Calculated properties

Formula & Symmetry & System & Method & Volume [Å³/atom] & measured \\
\hline
NbW$_{6}$ & Fmmm & uniaxial strain ∥ [001]: -1% & PET-OMat-S (machine-learned potential) & 16.4 & - \\
ordered CaSn$_{0.5}$Ge$_{0.5}$F$_{4}$ & P4mm & - & rVV10 & 14.4 & - \\
W3MoO12 & Pmm2 & -1.6% biaxial strain in the (001) plane & MACE-MPA-0 (machine-learned potential) & 14.3 & - \\
CdGeN$_{2}$ & R3m & under biaxial strain of -1% in the (0001) plane & DFT (PBE) & 13.9 & - \\
Cs$_{2}$PbSnCl$_{6}$ & P4/m & - & PET-OMat-S+D3(BJ) (machine-learned potential) & 34.6 & - \\
GaAlNP & P3m1 & - & DFT (PBEsol) & 15.2 & - \\
B2 MgAg & Pm-3m & at 8 GPa & PBEsol+D3(BJ) & 15.5 & MgAg (Pm-3m) at ambient pressure: volume = 18.00 Å³/atom (diffraction) \\
SiC & Cm & - & DFT (r2SCAN) & 10.5 & SiC (R3m): volume = 10.36 Å³/atom (diffraction) \\